compound & space group & case & functional & result & experiment \\
\hline
LiAgAl2Sn2Se8 & Imm2 & - & r2SCAN meta-GGA & absorption edge at α = 10 μm⁻¹ 2.586 eV; reflectance R at λ = 589 nm 25.40 %; n(589 nm) 2.990; extinction coefficient at 589 nm 0.333; n(193 nm) 1.936; extinction coefficient at 193 nm 2.291 & - \\
tetragonal TiBa$_2$GeO$_6$ & P4/mmm & on the lattice of Ba2ZrGeO6 & GW (G0W0 from HSE06) & absorption edge at α = 10 μm⁻¹ 4.481 eV; reflectance R at λ = 589 nm 14.30 %; n(589 nm) 2.217; extinction coefficient at 589 nm 0.000; n(193 nm) 1.889; extinction coefficient at 193 nm 0.920 & - \\
tetragonal TlLi$_2$AsS$_4$ & I$\bar{4}$2m & - & TASK & absorption edge at α = 10 μm⁻¹ 3.836 eV; reflectance R at λ = 589 nm 15.38 %; n(589 nm) 2.291; extinction coefficient at 589 nm 0.000; n(193 nm) 2.369; extinction coefficient at 193 nm 1.289 & - \\
trigonal AlGa$_4$InN$_6$ & P3 & - & r2SCAN meta-GGA & absorption edge at α = 10 μm⁻¹ 3.767 eV; reflectance R at λ = 589 nm 18.34 %; n(589 nm) 2.498; extinction coefficient at 589 nm 0.004; n(193 nm) 2.701; extinction coefficient at 193 nm 1.130 & - \\
orthorhombic Pb$_2$CdMgO$_4$ & Pmm2 & on the lattice of MgCdSn2O4 & HSE06+D3 & absorption edge at α = 10 μm⁻¹ 2.301 eV; reflectance R at λ = 589 nm 23.10 %; n(589 nm) 2.842; extinction coefficient at 589 nm 0.150; n(193 nm) 1.831; extinction coefficient at 193 nm 1.115 & - \\
trigonal Zn$_2$BaAs$_2$ & P$\bar{3}$m1 & +1% biaxial strain in the (0001) plane & HSE06 hybrid DFT & absorption edge at α = 10 μm⁻¹ 1.890 eV; reflectance R at λ = 589 nm 40.88 %; n(589 nm) 4.308; extinction coefficient at 589 nm 0.987; n(193 nm) 1.355; extinction coefficient at 193 nm 2.383 & - \\
InGa3PSb3 & Amm2 & -1.5% biaxial strain in the (100) plane & r2SCAN meta-GGA & absorption edge at α = 10 μm⁻¹ 1.730 eV; reflectance R at λ = 589 nm 41.16 %; n(589 nm) 4.303; n(193 nm) 0.938; extinction coefficient at 193 nm 2.461 & - \\
orthorhombic Zn$_2$SeS & Pmc2$_1$ & - & HSE06 hybrid DFT & absorption edge at α = 10 μm⁻¹ 4.358 eV; reflectance R at λ = 589 nm 17.04 %; n(589 nm) 2.406; extinction coefficient at 589 nm 0.000; n(193 nm) 2.735; extinction coefficient at 193 nm 1.669 & - \\
monoclinic SnZnMg$_2$O$_4$ & C2/m & - & HSE06 hybrid DFT & absorption edge at α = 10 μm⁻¹ 1.818 eV; n(589 nm) 2.758; extinction coefficient at 589 nm 1.383; n(193 nm) 2.210; extinction coefficient at 193 nm 1.032 & - \\
cubic PtSnSr$_2$O$_6$ & Fm$\bar{3}$m & - & sX-LDA & absorption edge at α = 10 μm⁻¹ 3.875 eV; reflectance R at λ = 589 nm 14.57 %; n(589 nm) 2.235; extinction coefficient at 589 nm 0.003; n(193 nm) 2.260; extinction coefficient at 193 nm 1.166 & - \\
Ca2BiSbO6 & R-3 & - & HLE17 & absorption edge at α = 10 μm⁻¹ 3.367 eV; reflectance R at λ = 589 nm 13.77 %; n(589 nm) 2.180; extinction coefficient at 589 nm 0.000; n(193 nm) 2.027; extinction coefficient at 193 nm 0.969 & - \\
trigonal BiInCsH & P3m1 & - & sX-LDA & absorption edge at α = 10 μm⁻¹ 1.647 eV; reflectance R at λ = 589 nm 32.06 %; n(589 nm) 3.435; extinction coefficient at 589 nm 0.745; n(193 nm) 0.741; extinction coefficient at 193 nm 1.623 & - \\
Ba2BiTaO6 & C2/m & +1.5% uniaxial strain along [001] & GW (G0W0 from HSE06) & absorption edge at α = 10 μm⁻¹ 4.464 eV; reflectance R at λ = 589 nm 14.44 %; n(589 nm) 2.226; extinction coefficient at 589 nm 0.000; n(193 nm) 2.781; extinction coefficient at 193 nm 1.323 & - \\
orthorhombic In$_2$BiLaO$_6$ & Pmn2$_1$ & +0.5% biaxial strain in the (010) plane & DFT (PBEsol) & absorption edge at α = 10 μm⁻¹ 3.282 eV; reflectance R at λ = 589 nm 19.68 %; n(589 nm) 2.595; extinction coefficient at 589 nm 0.000; n(193 nm) 1.991; extinction coefficient at 193 nm 1.420 & - \\
tetragonal MoW$_3$O$_{12}$ & I4mm & - & GW (G0W0 from r2SCAN) & absorption edge at α = 10 μm⁻¹ 2.293 eV; reflectance R at λ = 589 nm 24.61 %; n(589 nm) 2.966; n(193 nm) 1.192; extinction coefficient at 193 nm 1.211 & - \\
wolframite-type gallium tantalate & - & - & HSE06 hybrid DFT & absorption edge at α = 10 μm⁻¹ 5.710 eV; reflectance R at λ = 589 nm 12.76 %; n(589 nm) 2.111; extinction coefficient at 589 nm 0.000; n(193 nm) 3.028; extinction coefficient at 193 nm 0.800 & - \\
tetragonal carbon dioxide & P4$_2$/mnm & at 4 GPa & rev-vdW-DF2 & absorption edge at α = 10 μm⁻¹ 7.388 eV; reflectance R at λ = 589 nm 6.895 %; n(589 nm) 1.712; extinction coefficient at 589 nm 0.000; n(193 nm) 2.137; extinction coefficient at 193 nm 0.000 & CO2 (solid, Pa-3) at ambient pressure: refractive index = 1.41 (at 589 nm) \\
orthorhombic lithium metathiogermanate & Imm2 & - & r2SCAN meta-GGA & absorption edge at α = 10 μm⁻¹ 3.789 eV; reflectance R at λ = 589 nm 16.91 %; n(589 nm) 2.395; extinction coefficient at 589 nm 0.061; n(193 nm) 2.209; extinction coefficient at 193 nm 1.506 & - \\
trigonal Al$_6$NP$_4$As & P3m1 & - & HSE06 hybrid DFT & absorption edge at α = 10 μm⁻¹ 4.187 eV; reflectance R at λ = 589 nm 22.58 %; n(589 nm) 2.809; extinction coefficient at 589 nm 0.060; n(193 nm) 2.261; extinction coefficient at 193 nm 2.965 & - \\
tetragonal CdRb$_2$GeSe$_4$ & I$\bar{4}$ & - & evGW0@r2SCAN & absorption edge at α = 10 μm⁻¹ 3.829 eV; reflectance R at λ = 589 nm 14.62 %; n(589 nm) 2.239; extinction coefficient at 589 nm 0.000; n(193 nm) 2.255; extinction coefficient at 193 nm 1.114 & - \\
rhombohedral cesium hexafluoroiodate(V) & R$\bar{3}$m & - & SCAN0 & absorption edge at α = 10 μm⁻¹ 6.199 eV; reflectance R at λ = 589 nm 4.936 %; n(589 nm) 1.571; extinction coefficient at 589 nm 0.000; n(193 nm) 2.560; extinction coefficient at 193 nm 0.912 & - \\
orthorhombic CdCa$_3$S$_4$ & Pmmm & - & mBJ & absorption edge at α = 10 μm⁻¹ 4.172 eV; reflectance R at λ = 589 nm 15.19 %; n(589 nm) 2.277; extinction coefficient at 589 nm 0.000; n(193 nm) 2.341; extinction coefficient at 193 nm 1.584 & - \\
triclinic Ag$_2$BeSiTe$_3$S & P1 & - & DFT (PBEsol) & absorption edge at α = 10 μm⁻¹ 1.855 eV; reflectance R at λ = 589 nm 38.02 %; n(589 nm) 3.836; extinction coefficient at 589 nm 1.170; n(193 nm) 1.616; extinction coefficient at 193 nm 2.005 & - \\
tetragonal Zn$_2$PbSrCl$_8$ & I$\bar{4}$ & - & DFT (PBEsol) & absorption edge at α = 10 μm⁻¹ 4.339 eV; reflectance R at λ = 589 nm 12.85 %; n(589 nm) 2.117; extinction coefficient at 589 nm 0.000; n(193 nm) 1.838; extinction coefficient at 193 nm 0.790 & - \\
orthorhombic B$_4$BiAsSb$_2$ & Amm2 & -0.8% biaxial strain in the (001) plane & evGW0@r2SCAN & absorption edge at α = 10 μm⁻¹ 3.148 eV; reflectance R at λ = 589 nm 31.23 %; n(589 nm) 3.533; extinction coefficient at 589 nm 0.047; n(193 nm) 2.223; extinction coefficient at 193 nm 3.244 & - \\
thortveitite-type scandium pyrogermanate & C2/m & at 6 GPa & r2SCAN meta-GGA & absorption edge at α = 10 μm⁻¹ 5.674 eV; reflectance R at λ = 589 nm 9.824 %; n(589 nm) 1.913; extinction coefficient at 589 nm 0.000; n(193 nm) 2.589; extinction coefficient at 193 nm 0.593 & Sc2Ge2O7 (C2/m) at ambient pressure: refractive index = 1.847 \\
monoclinic H$_4$CuO$_2$F$_2$ & C2/m & - & MS-PBEl & absorption edge at α = 10 μm⁻¹ 5.058 eV; reflectance R at λ = 589 nm 5.004 %; n(589 nm) 1.576; extinction coefficient at 589 nm 0.025; n(193 nm) 1.463; extinction coefficient at 193 nm 0.113 & refractive index = 1.522 (powder, at 589 nm, middle principal value, grain immersion) \\
cubic Li$_9$NS$_3$ & Pm$\bar{3}$m & - & LAK & absorption edge at α = 10 μm⁻¹ 4.825 eV; reflectance R at λ = 589 nm 12.12 %; n(589 nm) 2.068; extinction coefficient at 589 nm 0.000; n(193 nm) 3.121; extinction coefficient at 193 nm 1.022 & - \\
orthorhombic HgBrI & Cmc2$_1$ & - & r2SCAN+D3(BJ) & absorption edge at α = 10 μm⁻¹ 3.055 eV; reflectance R at λ = 589 nm 17.04 %; n(589 nm) 2.406; extinction coefficient at 589 nm 0.000; n(193 nm) 1.762; extinction coefficient at 193 nm 1.394 & - \\
trigonal PbSrK$_2$Si$_2$O$_7$ & P3 & on the lattice of K2SrPbGe2O7 & HSE06 hybrid DFT & absorption edge at α = 10 μm⁻¹ 5.154 eV; reflectance R at λ = 589 nm 6.746 %; n(589 nm) 1.702; extinction coefficient at 589 nm 0.000; n(193 nm) 1.987; extinction coefficient at 193 nm 0.649 & - \\
HfV2WO10 & P4 & at 10 GPa & MS-PBEl & absorption edge at α = 10 μm⁻¹ 3.443 eV; reflectance R at λ = 589 nm 21.07 %; n(589 nm) 2.696; extinction coefficient at 589 nm 0.051; n(193 nm) 2.039; extinction coefficient at 193 nm 1.203 & - \\
downeyite (selenium dioxide) & - & -3.6% uniaxial strain along [100] & PBE0 & absorption edge at α = 10 μm⁻¹ 6.144 eV; reflectance R at λ = 589 nm 10.48 %; n(589 nm) 1.958; extinction coefficient at 589 nm 0.000; n(193 nm) 2.907; extinction coefficient at 193 nm 0.432 & unstrained SeO2 (P42/mbc): refractive index = 1.76 (at 589 nm) \\